First-principles data

When HfNb<sub>2</sub>C<sub>3</sub> (P-3m1) is calculated with HSE06, the density of states within about 0.2 eV of the Fermi level is 0.223 states/eV per atom.

We ran Stillinger-Weber (force field) on 9R-ZnS (R3m) and found that its volume is 19.7 Å³/atom. In the lab, ZnS (8-layer polytype, P63mc) shows a volume of 19.71 Å³/atom (diffraction).

When Pb<sub>2</sub>Ge<sub>2</sub>STe<sub>3</sub> (R3m) (+3.6% biaxial strain in the (0001) plane) is calculated with r2SCAN, the lowest optical phonon at the zone centre (negative if imaginary) is -38.32 cm⁻¹.

When ScAlN2 (Pmc21) (+1.5% uniaxial strain along [010]) is calculated with PBEsol, the lowest optical phonon at the zone centre (negative if imaginary) is 116.3 cm⁻¹, the mean lattice thermal conductivity at 300 K is 22.63 W/(m K) and the mean lattice thermal conductivity at 300 K with a single isotope of each element is 22.63 W/(m K).

When C15 LaRh<sub>2</sub> is calculated with vdW-DF3-opt1 (remark: without LO-TO splitting), the highest zone-center phonon frequency is 244 cm-1.

We ran HSE06 on LaPdSn (P-6m2) and found that its formation energy is -1.08 eV/atom.

When WMo<sub>3</sub>Se<sub>4</sub>Te<sub>4</sub> (P3m1) is calculated with r2SCAN (remark: doubtful: it includes the strain energy of another functional's geometry), the formation energy is -0.45 eV/atom.

We ran r²SCAN+rVV10 on MgCu2SnTe4 (I-42m) and found that its hole mass (harmonic mean over directions) is 0.168 m_e.